Computed values

Q: What does SevenNet-0 (machine-learned potential) give for hexagonal MnIn in P6/mmm?
A: The ΔEf is 0.2 eV atom⁻¹.

Task: estimate the HSE result for δ′-niobium nitride in P6_3/mmc (remark: doubtful: it includes the strain energy of another functional's geometry).
Answer: ΔEf -1.3 eV atom⁻¹
When NbN (phase not stated) is measured, the formation enthalpy is -59 kcal/mol (298 K).

Q: What does optB88-vdW give for rhombohedral Se4O9 in R-3 (biaxial ε∥ = -3%, (0001) plane)?
A: The cell volume per atom is 12 Å^3/atom.

Q: What does GGA-PBEsol give for HfGaAs in P4/nmm?
A: The cell volume per atom is 18 Å^3/atom.

Q: What does B3LYP+SOC give for tetragonal indium vanadate in I4_1/amd?
A: The cell volume per atom is 12 Å^3/atom.
Experimentally, InVO4 (Cmcm) has a volume of 13.53 Å³/atom (diffraction).

Task: estimate the HSE result for tetragonal YAgNiGe2 in I-4m2.
Answer: density of states N(E) averaged over approximately EF ± 0.2 eV 0.301 states/eV per atom

Task: estimate the r²SCAN result for MgSc3Co2 in P4/mmm (remark: doubtful: two programs disagree under PBEsol).
Answer: density of states N(E) averaged over approximately EF ± 0.4 eV 0.434 states/eV per atom and max. atomic spin moment ms 1.283 Bohr magnetons

Q: What does PET-OMat-S+D3(BJ) (machine-learned potential) give for monoclinic copper(III) fluoride in C2/m (biaxial ε∥ = -0.8%, (001) plane) (remark: without LO-TO splitting)?
A: The top zone-centre optical mode is 493 1/cm.

Task: estimate the LDA result for tetragonal Cu3AgCl4 in I-42m (biaxial ε∥ = -0.8%, (001) plane).
Answer: cell volume per atom 19 Å^3/atom

Q: What does GGA-PBEsol give for rhombohedral CoPt2Al4 in R-3m?
A: The ΔEf is -0.9 eV atom⁻¹.

Task: estimate the r2SCAN+D3(BJ) result for hexagonal BaSr2BPO3 in P6_3mc.
Answer: cell volume per atom 20 Å^3/atom

Q: What does GFN1-xTB (tight binding) give for monoclinic zirconium triselenide in P2_1/m (biaxial ε∥ = +3%, (001) plane) (remark: without LO-TO splitting)?
A: The top zone-centre optical mode is 260 1/cm.
Experiment gives unstrained ZrSe3 (P21/m) a highest zone-centre phonon of 302 cm⁻¹ (298 K, Ag mode, Raman).